Computed values

Crystal; Symmetry; Case; Theory; Remark; Cell volume per atom [Å3/atom]; experimental value
WZ aluminum arsenide; -; -; GFN1-xTB (tight binding); -; 21.7; AlAs (F-43m): volume 22.67 Å³/atom (diffraction)
tungsten digermanide; #139; -; DFT-PBEsol; -; 14.9; -
AgAlSeS; I212121; -; PET-OMat-S+D3(BJ) (machine-learned potential); -; 22.4; -
Ga2AlAs3; I-4m2; -; GFN1-xTB (tight binding); -; 23.2; -
zinc-blende ZnSe; F-43m; -4.5% biaxial strain in the (001) plane; Stillinger-Weber (force field); -; 21.8; unstrained ZnSe (F-43m): volume 22.76 Å³/atom (diffraction)
ordered SrZr0.5Ti0.5O3; #38; -; MACE-MPA-0 (machine-learned potential); -; 13.8; -
ZrPdSn; #216; -; DFT-PBEsol; doubtful; 20.9; volume 21.05 Å³/atom (diffraction)
FeAs2S4; Pnma; at 3 GPa; PET-OMAD-S (machine-learned potential); -; 16.4; -
Pb2SnHfO6; #99; -; DFT-PBEsol; -; 13.9; -
Hf3Pt; #194; -; DFT (r2SCAN); -; 19.6; -
ScNbC2; #166; (11-20) in-plane biaxial strain of -2%; DFT-PBEsol; -; 11.2; -
NbTiCN; #8; -; DFT (r2SCAN); -; 10.4; -
KYS2; #166; -; rSCAN; -; 25.7; volume 25.54 Å³/atom (293 K, diffraction)
ordered Hf0.5Zr0.5N; #123; -; DFT-PBE; -; 12.0; -
Nb6CN5; #10; -; PET-MAD-S 1.6 (machine-learned potential); -; 11.0; -
InNaO; P4/mmm; -; SevenNet-0 (machine-learned potential); -; 17.4; -
beta-silicon nitride; -; -; DFT (LDA); -; 10.3; volume 10.39 Å³/atom (200 K, diffraction)
ordered BaGeSe1.5Te1.5; #8; -; DFT-PBE; -; 34.6; -
Na2NiCl4; #141; spin polarization neglected; DFT (r2SCAN); -; 21.0; -
AuSbSSe; #38; under 0.5 GPa pressure; DFT-PBE; -; 22.4; -
Mn2FeCo3Ni6; #25; (001) in-plane biaxial strain of +1.6%; MACE-MPA-0 (machine-learned potential); -; 11.5; -
β-Cr2N; P-31m; +0.75% biaxial strain in the (0001) plane; PET-OMAD-S (machine-learned potential); -; 9.3; unstrained Cr2N (P-31m): volume 9.97 Å³/atom (diffraction)
Si2CGe; #156; -; DFT-PBEsol; -; 15.1; -
Hf3Nb5C2N6; #38; (001) in-plane biaxial strain of +1%; DFT-PBE; -; 11.5; -
ordered Al0.5In0.5; #123; -; PET-OMAD-S (machine-learned potential); -; 21.1; -
HfTi3AlN3; #164; +3.6% [0001] uniaxial strain; DFT (LDA); -; 11.6; -
MgAgCu; #74; -; PET-MAD-S 1.6 (machine-learned potential); -; 16.5; -
MnFeCo3Ni3; P-4m2; -; MEAM (force field); -; 11.3; -
ZrPt3Se8; P2/m; -; vdW-DF; doubtful: it relaxed to a cell whose proportions differ from the given one's by over 8%; 26.1; -
SnGeSi2O8; P1; -3% biaxial strain in the (001) plane; PET-OMat-S (machine-learned potential); -; 16.4; -
PdCoOSe; #160; -; DFT-PBEsol; -; 13.7; -
RuCoNiGe6; #156; -; PET-MAD-S 1.6 (machine-learned potential); -; 15.4; -